Calculated properties

Calculations on Co2Ge [Pnma] with DFT-PBEsol yield a volumetric mass density of 9.537 g/cm^3, a nearest-neighbor distance averaged over all atoms of 2.340 Å, a unit-cell parameter a of 4.945 Å, a b lattice parameter of 3.767 Å, a c lattice constant of 7.122 Å and an average of the 13 shortest interatomic distances from the Co site of 2.551 Å. As measured, it has a = 5.02, b = 3.82, c = 7.26 Å (orthorhombic Co2Si-type, XRD, on the paper's own axes). As measured, Co2Ge (hexagonal, P63/mmc) has a density of 8.91 g/cm³. With AM05, we obtain for wurtzite GaN [P63mc] a calculated minimum vertical band gap of 1.888 eV. In the lab, it shows a band gap of 3.39 eV (300 K). Calculations on Au2PbS3 [Cc, No. 9] (ε_[010] = +0.5%, uniaxial) with PET-OMat-S (machine-learned potential) (remark: doubtful) yield a volume of 35.4 A^3/atom. With r2SCAN+D4, we obtain for CsLuC2O6 [C2/c, No. 15] an electron effective mass of 1.06 m_e. Calculations on MgCdZn4O6 [P2/m, No. 10] (+0.8% equibiaxial strain in (001)) with DFT-PBEsol yield a volume of 10.4 A^3/atom. With DFT-PBEsol, we obtain for MgCd2ZnSe4 [Cm, No. 8] an electron effective mass of 0.10 m_e. With DFT (LDA), we obtain for WZrS4 [P-6m2, No. 187] (in the WMoS4 lattice) (remark: doubtful) a near-Fermi-level density of states (DOS, window half-width ≈ 0.2 eV) of 0.234 states/eV per atom. With HSE06@PBE, we obtain for Ge2SiN4 [Pm, No. 6] ([001], [010] shear strain component = +2.4%) a calculated band gap of 4.39 eV. With PBE+D3(BJ), we obtain for BaSiN2 [P3m1, No. 156] an E_f of -0.33 eV/atom. Calculations on a nanosheet of HfSe2 (hafnium diselenide) with HSEsol yield a calculated band gap of 1.11 eV. Calculations on TaNb3CrN5 [R3m, No. 160] (at 4 GPa) with DFT (LDA) yield a calculated band gap of 0.00 eV. Calculations on CuGaBr4 [P2/m] with r2SCAN+D3(BJ) yield an electron effective mass of 1.02 m_e.